{"formula": "TlSe-type TlInS₂", "lab value": "TlInS2 (monoclinic layered, C2/c): band gap = 2.23 eV (300 K, optical measurements)", "xc": "GGA-PBEsol", "calculated band gap [eV]": 0.65}
{"formula": "Zn₂SSe", "sg": "No. 160", "case": "V_Zn⁰ defect (next to 3 S and 1 Se), 28-atom cell, from the pure elements", "xc": "GGA-PBE", "remark": "doubtful: it includes the strain energy of another functional's geometry", "formation energy [eV]": 3.41}
{"formula": "In₂GaAl₃P₃As₃", "sg": "No. 8", "xc": "r²SCAN", "lattice constant a [Å]": 7.000, "lattice constant b [Å]": 12.13, "lattice constant c [Å]": 6.980, "density [g/cm³]": 4.149, "mean distance to the nearest neighbour [Å]": 2.417, "β of the conventional cell [°]": 109.5}
{"formula": "NiWO4", "sg": "P2/c", "case": "(001) surface, 4.9 Å film", "xc": "HSE", "net magnetic moment [μB per atom]": 0.33}
{"formula": "GeSe₂O₆", "sg": "No. 14", "case": "(010) surface plane, 7.0 Å film", "xc": "RPBE", "ionization potential [eV]": 7.17}
{"formula": "TaNbBi₂", "sg": "No. 44", "case": "(010) surface plane, 7.8 Å film", "xc": "DFT-LDA", "remark": "doubtful: it includes the strain energy of another functional's geometry", "surface energy [J/m²]": 0.62}
{"formula": "fcc Cu", "lab value": "volume = 11.81 Å³/atom (diffraction)", "xc": "PW91", "volume [Å³ per atom]": 11.8}
{"formula": "O1-CoO2", "sg": "P-3m1", "xc": "LDA+U", "density of states within about 0.4 eV of the Fermi level [states/eV per atom]": 0.116, "spin polarisation near the Fermi level [%]": -54.28, "largest spin moment on one atom [μB]": 1.060}
{"formula": "BiSbTe₃", "case": "Pb_Bi defect in a sheet, 1 in 4", "xc": "GGA-PBEsol", "lattice constant a [Å]": 4.266, "lattice constant b [Å]": 7.410, "height between the outermost atoms [Å]": 7.464, "mean distance from the doped site to its 6 nearest neighbours [Å]": 3.159, "change in area per atom [%]": -0.398}
{"formula": "L10 NiPt", "case": "(110) surface plane, 3.8 Å film", "xc": "GGA-PBEsol", "mean distance to the nearest neighbour [Å]": 2.514, "distance between the film's outermost nuclei [Å]": 1.855, "shortest distance between two atoms [Å]": 2.514}
{"formula": "Pt₆GaSn", "sg": "No. 123", "xc": "GGA-PBEsol", "density of states within about 0.4 eV of the Fermi level [states/eV per atom]": 0.440}
{"formula": "Th₂SiGe", "sg": "No. 26", "xc": "GGA-PBEsol", "density of states within about 0.2 eV of the Fermi level [states/eV per atom]": 0.627, "shear modulus (Hill average) [GPa]": 39.22, "Young's modulus (Hill average) [GPa]": 104.0, "Poisson's ratio (Hill average)": 0.326, "longitudinal speed of sound in a polycrystal [km/s]": 3.956, "transverse speed of sound in a polycrystal [km/s]": 2.011}
{"formula": "NiFe", "sg": "C2/m", "case": "(100) surface, 16.5 Å film", "xc": "r²SCAN", "remark": "doubtful: it includes the strain energy of another functional's geometry", "surface energy [J/m²]": 2.10}
{"formula": "LaAu₂", "sg": "No. 191", "case": "(101̄1) surface plane, 8.1 Å film", "xc": "r²SCAN", "surface energy [J/m²]": 0.79}
{"formula": "TiGe3Si2N8", "sg": "Pm", "case": "C substituting for N (site 2 of 8), 1 in 24", "xc": "GGA-PBE", "net spin moment of the cell [μB]": 1, "largest spin moment on one atom [μB]": 0.614}
{"formula": "BaCaSi₄", "sg": "No. 20", "xc": "GGA-PBEsol", "density of states within about 0.4 eV of the Fermi level [states/eV per atom]": 0.234}